Simulation summary

Crystal	Space group	Case	Method	Mean atomic volume [Å3/atom]	measured
AsFPSb2	#12	+2% biaxial strain in the (001) plane	LDA	22	-
InGaAl2S6	Pm	-	MACE-MPA-0 (machine-learned potential)	24	-
ordered ZnS0.5Se0.5	#160	-	PBE+D3(BJ)	21	-
HfMoN2	#187	+2.4% biaxial strain in the (11-20) plane	PET-OMat-S (machine-learned potential)	11	-
B2 RuSi	-	-	MS2	12	-
Al8Mn4Zr	#139	-	MACE-MPA-0 (machine-learned potential)	15	-
Br3P	#173	-1% biaxial strain in the (0001) plane	PET-OMat-S+D3(BJ) (machine-learned potential)	33	-
As2O3	#164	-	revTPSS	12	As2O3 (P21/c): volume 15.41 Å³/atom (diffraction)